Computed values

Within r2SCAN+rVV10//rev-vdW-DF2, Zr₅Al₃ [I4/mcm, No. 140] (remark: a lower electronic state may exist) is found to have an energy of formation of -0.44 eV per atom. Measurements on it find a formation enthalpy of -384 kJ/mol (Knudsen effusion).

the gas-phase dissociative ionization e⁻ + MoCl4(NEt2) → MoCl3(NEt2) + Cl⁺ + 2 e⁻ was studied in PBE0-D3(BJ)//ωB97X-D3(BJ) (remark: not checked against measurements), where its thermochemical threshold energy at 0 K equals 15.34 eV.